Computed values

* NaPb2Mn2V3O12 (I-42d): Boltzmann equation in r²SCAN+U relative coherence contribution to the lattice thermal conductivity at 300 K (r2SCAN+U) 59 %, mean relative phonon linewidth at 300 K (r2SCAN+U) 5.0 %
* Cr12Cs5Ni8O48Tl3 (R3, No. 146): Boltzmann equation in r²SCAN+U relative coherence contribution to the lattice thermal conductivity at 300 K (r2SCAN+U) 74 %, mean relative phonon linewidth at 300 K (r2SCAN+U) 6.1 %
* KMgO12Pb2V3Zn (Ibca, No. 73): Boltzmann equation in r²SCAN+U relative coherence contribution to the lattice thermal conductivity at 300 K (r2SCAN+U) 70 %, ratio of κ_ph along the most conductive direction to that along the least conductive (300 K, Boltzmann equation, r²SCAN+U) 1.12, lattice thermal conductivity along the least conductive direction at 300 K (BTE, r2SCAN+U) 0.91 W/m-K, mean relative phonon linewidth at 300 K (r2SCAN+U) 5.9 %, orientation-averaged phonon thermal conductivity at T = 300 K from r²SCAN+U Boltzmann transport calculations 0.97 W/m-K
* SrMoO4 (P21/c): Boltzmann equation in r²SCAN+U relative coherence contribution to the lattice thermal conductivity at 300 K (r2SCAN+U) 46 %, ratio of κ_ph along the most conductive direction to that along the least conductive (300 K, Boltzmann equation, r²SCAN+U) 1.12, lattice thermal conductivity along the least conductive direction at 300 K (BTE, r2SCAN+U) 0.94 W/m-K, mean relative phonon linewidth at 300 K (r2SCAN+U) 6.8 %, orientation-averaged phonon thermal conductivity at T = 300 K from r²SCAN+U Boltzmann transport calculations 1.01 W/m-K [experiment: SrMoO4 (I41/a): thermal conductivity = 4.16 W/(m K) (along c, 295 K, quoted from Flournoy and Brixner 1965)]
* Ag3Bi2NaNi4O24V6 (I2_12_12_1, No. 24): Boltzmann equation in r²SCAN+U relative coherence contribution to the lattice thermal conductivity at 300 K (r2SCAN+U) 73 %, mean relative phonon linewidth at 300 K (r2SCAN+U) 5.6 %
* Ca2CuNi2O12V3 (C2/c, No. 15): Boltzmann equation in r²SCAN+U relative coherence contribution to the lattice thermal conductivity at 300 K (r2SCAN+U) 38 %, mean relative phonon linewidth at 300 K (r2SCAN+U) 2.9 %
* Sr2AgCu2V3O12 (C2/c): Boltzmann equation in r²SCAN+U relative coherence contribution to the lattice thermal conductivity at 300 K (r2SCAN+U) 62 %, mean relative phonon linewidth at 300 K (r2SCAN+U) 4.5 %
* CoFe3O16P4 (Pm, No. 6): Boltzmann equation in r²SCAN+U relative coherence contribution to the lattice thermal conductivity at 300 K (r2SCAN+U) 5 %, mean relative phonon linewidth at 300 K (r2SCAN+U) 1.8 %